| formula | space group | functional | remark | cell volume per atom [Å³/atom] | observed |
|---|---|---|---|---|---|
| Pb4Cd2Te3Se3 | C2 | PET-MAD-S 1.6 (machine-learned potential) | - | 30.7 | - |
| Sr3HfFe2O9 | P-3m1 | SevenNet-0 (machine-learned potential) | - | 12.7 | - |
| Cu2Sb2S5 | C2/m | r2SCAN+D3(BJ) | - | 21.5 | - |
| intermetallic CoIn5 | I4/mcm | SevenNet-0 (machine-learned potential) | - | 22.5 | - |
| intermetallic Ba12AlZn2 | I4/m | PET-OMAD-S (machine-learned potential) | - | 47.2 | - |
| barium gold aluminum germanide BaAuAl2Ge | I4mm | r2SCAN meta-GGA | - | 22.5 | - |
| intermetallic La2Ni2Ga | C2/c | r2SCAN meta-GGA | - | 20.4 | - |
| potassium magnesium hydride K2MgH4 | I4/mmm | HSE06 hybrid DFT | - | 15.6 | volume = 15.82 Å³/atom (diffraction) |
| IrBiSe | P213 | HSE06 hybrid DFT | - | 20.9 | - |
| α-cristobalite beryllium fluoride | P41212 | r2SCAN meta-GGA | - | 11.6 | BeF2 (P6222): volume = 12.43 Å³/atom (diffraction) |
| intermetallic PtNiCu3 | Imm2 | SevenNet-0 (machine-learned potential) | - | 12.4 | - |
| CrNi2Rh | P4/mmm | r2SCAN meta-GGA | doubtful | 12.0 | - |